DFT results

revTPSS run on HfCrC2 [P4/mmm, #123] (remark: not the ground state; doubtful: it includes the strain energy of another functional's geometry) finished: formation energy = -0.3 eV per atom
PBE run on TiCo [P4/nmm] finished: density of states at the Fermi level = 0.985 states/eV per atom, mean Fermi velocity = 2.174 10⁵ m/s, spin polarisation near the Fermi level = -18.67 %, largest spin moment on one atom = 1.070 μB
GFN1-xTB (tight binding) run on GeSi9 [I-4] finished: volume = 22 Å³ per atom
r2SCAN run on Mg4As2BrCl [P2/m, #10] (remark: doubtful) finished: hole mass (harmonic mean over directions) = 0.316 m_e
PBEsol run on PbZn4Se5 [I4/mmm, #139], under an applied pressure of 6 GPa finished: volume = 19 Å³ per atom
PBEsol run on ordered IrGe0.5Si0.5 [P2_1/m, #11] finished: mean distance from the Ir site to its 10 nearest neighbours = 2.679 Å
PBEsol run on ordered Hf0.25Zr0.75O2 [P-4m2, #115], -2.4% biaxial strain parallel to (001) finished: hole mass (harmonic mean over directions) = 1.131 m_e, energy relative to the unstrained cell = 24.36 meV/atom, mean in-plane stress, positive in tension = -14.96 GPa
GLLB-SC run on Ca2Mg4AsBi3 [Cm, #8] finished: computed smallest direct gap = 1.381 eV
r2SCAN run on RhRuZn2 [Fm-3m] finished: density of states within about 0.2 eV of the Fermi level = 1.163 states/eV per atom, mean Fermi velocity = 3.348 10⁵ m/s, spin polarisation near the Fermi level = -67.77 %, largest spin moment on one atom = 0.987 μB
PBE+D3(BJ) run on GaNbTe4 [P2/m] finished: mean distance from the Nb site to its 6 nearest neighbours = 2.789 Å
PBE run on Hf2Ta3C5 [R-3m, #166] finished: lattice constant a = 3.211 Å, lattice constant c = 39.34 Å, density = 13.61 g/cm³, mean distance to the nearest neighbour = 2.261 Å, shortest distance from Ta to its first shell of neighbours = 2.245 Å, longest distance from Ta to its first shell of neighbours = 2.254 Å
r2SCAN run on rhombohedral chromium(III) selenide finished: largest spin moment on one atom = 3.236 μB [observed: ordered moment 2.6 μB (for Cr, 6.5 K, quoted from the magnetic structure study of Adachi et al.)]
PBE run on Pb3HfSn2O9 [Cmmm, #65] (remark: doubtful) finished: hole mass (harmonic mean over directions) = 1.609 m_e
r2SCAN run on magnesium metasilicate [Cm, #8], under an applied pressure of 2.5 GPa finished: volume = 10 Å³ per atom [observed: MgSiO3 (Pbca) at ambient pressure: volume 10.42 Å³/atom (diffraction)]
PBE run on ZrCSi [Fdd2, #43], under an applied pressure of 1.5 GPa finished: density = 5.112 g/cm³, mean distance to the nearest neighbour = 2.024 Å
PBEsol run on MnCo7 [P4/mmm, #123] finished: volume = 10 Å³ per atom
MACE-MPA-0 (machine-learned potential) run on divanadium nitride [P4_2/mnm, #136] (remark: without LO-TO splitting) finished: highest zone-center phonon frequency = 605 cm⁻¹
r2SCAN run on thorium germanate [I4_1/a, #88], (001) in-plane biaxial strain of +1.5%, no out-of-plane cell relaxation finished: static dielectric constant = 20
PBEsol run on Cd2CuO3 [Immm], +0.5% biaxial strain in the (100) plane finished: density of states within about 0.2 eV of the Fermi level = 0.141 states/eV per atom, energy relative to the unstrained cell = 0.597 meV/atom, mean in-plane stress, positive in tension = 1.785 GPa
PBEsol run on BaPbZr2O6 [I4mm, #107], [100] axis strained uniaxially by +1% (remark: doubtful) finished: mean electron effective mass = 0.57 electron masses
PET-OMat-S (machine-learned potential) run on CoAl3 [P4/mmm], +0.8% biaxial strain in the (001) plane (remark: without LO-TO splitting) finished: highest zone-center phonon frequency = 289 cm⁻¹
PBE run on Na3NbO8 [I-42m, #121] finished: mean electron effective mass = 1.64 electron masses
LDA run on LiSbO2 [P4mm, #99], [110] axis strained uniaxially by -1.6% finished: energy relative to the unstrained cell = 1.944 meV/atom, uniaxial stress, positive in tension = -2.970 GPa
GLLB-SC run on rubidium hexafluoroarsenate [R-3, #148], [0001] axis strained uniaxially by -1.6% finished: computed band gap = 8.9 eV
PBEsol run on NiCoPt2 [Cmmm, #65], -2% biaxial strain parallel to (010) finished: volume = 13 Å³ per atom
r2SCAN run on NbCuBr2F [P2/m, #10] finished: mean distance from the Nb site to its 2 nearest neighbours = 2.050 Å
PET-OMat-S (machine-learned potential) run on Sr2AlFeO6 [P4/mmm] finished: lowest optical phonon at the zone centre (negative if imaginary) = 110.2 cm⁻¹
PET-OMAD-S (machine-learned potential) run on CaAl2 [I4/mmm, #139] finished: formation energy = -0.1 eV per atom [observed: CaAl2 (Fd-3m): formation enthalpy -0.346 eV/atom]
rigid-ion Morse (force field) run on Ba4SrZr5O15 [Cmmm, #65] finished: volume = 15 Å³ per atom
PET-MAD-S 1.6 (machine-learned potential) run on Al2PAs [R3m] finished: bulk modulus = 73 GPa
PET-MAD-S 1.6 (machine-learned potential) run on K2PtH6 [Fm-3m] finished: volume = 15 Å³ per atom
SevenNet-l3i5 (machine-learned potential) run on AgInAsI [R3m] finished: shear modulus (Hill average) = 11.95 GPa, Young's modulus (Hill average) = 31.90 GPa, elastic constant C11 = 51.82 GPa, elastic constant C12 = 22.01 GPa, elastic constant C13 = 20.44 GPa, elastic constant C33 = 59.42 GPa